Simulation summary

r²SCANh run on strontium nitride hydride (space group R3̄m, #166) finished: computed band gap = 2.72 eV
r²SCAN+rVV10 run on VTcI6 (space group Cc) finished: computed band gap = 0.69 eV
r2SCAN run on Ni₆SnS₂ (space group I4mm, #107) finished: computed band gap = 0.00 eV
r2SCAN run on Cs₂NiI₆ (space group Fm3̄m, #225) finished: computed band gap = 0.00 eV
r2SCAN run on ThZrN₂Se (space group P3m1, #156) finished: computed band gap = 1.39 eV
r2SCAN run on Sc₂CBi (space group P6₃/mmc, #194) finished: computed band gap = 0.00 eV
GW (G₀W₀@r²SCAN) run on Na₃LaS₃ (space group Pm3̄m, #221) finished: computed band gap = 3.29 eV
r2SCAN run on Hf2ZrB6 (space group P6/mmm) finished: computed band gap = 0.00 eV
r²SCAN+rVV10 run on BiPtS (space group C2/c, #15) finished: computed band gap = 0.11 eV
HSE06 run on CuAu-I In₀.₅Al₀.₅As finished: computed band gap = 1.46 eV
HSE06 run on TlHgAuTe2 (space group Pnma) finished: computed band gap = 0.89 eV
HSE06 run on Ba₂CdO₂S (space group R3m, #160) finished: computed band gap = 3.45 eV
r2SCAN run on BaGe₂P₂ (space group I4₁/amd, #141) finished: computed band gap = 0.39 eV
r²SCANh run on Na₂TiO₃ (space group Cmc2₁, #36) finished: computed band gap = 5.61 eV
PBE run on Hf₂Re (space group P6₃/mmc, #194) finished: computed band gap = 0.00 eV
r2SCAN run on CsNa₁₁Th₆F₃₆ (space group R3, #146) finished: computed band gap = 7.20 eV
HSE06 run on C₄H₂S₄ (space group P1, #1) finished: computed band gap = 0.90 eV
r2SCAN run on Mg₂I₂O₉ (space group Cm, #8) finished: computed band gap = 2.04 eV
r2SCAN run on Cu₂MnSn (space group Fm3̄m, #225) finished: computed band gap = 0.00 eV
DD-RSH-CAM with spin-orbit coupling run on Ba₃P₁₄ (space group C2, #5) finished: computed band gap = 2.26 eV
GW (G₀W₀@r²SCAN) run on cubic potassium silicofluoride finished: computed band gap = 12.97 eV [observed: optical gap = 9.6 eV (powder, 7.3 K, exciton peak in synchrotron VUV luminescence excitation spectrum)]
HSE06 with spin-orbit coupling run on WSb2O6 (space group Fmm2) finished: computed band gap = 2.81 eV [observed: WSb2O6 (P-1): band gap = 2.42 eV (nanostructure, UV-vis absorption edge of a suspension)]
DD-RSH-CAM run on LiMgH₃ (space group R3c, #161) finished: computed band gap = 6.40 eV
r2SCAN run on Mg3Ni2Si (space group Fd-3m) finished: computed band gap = 0.00 eV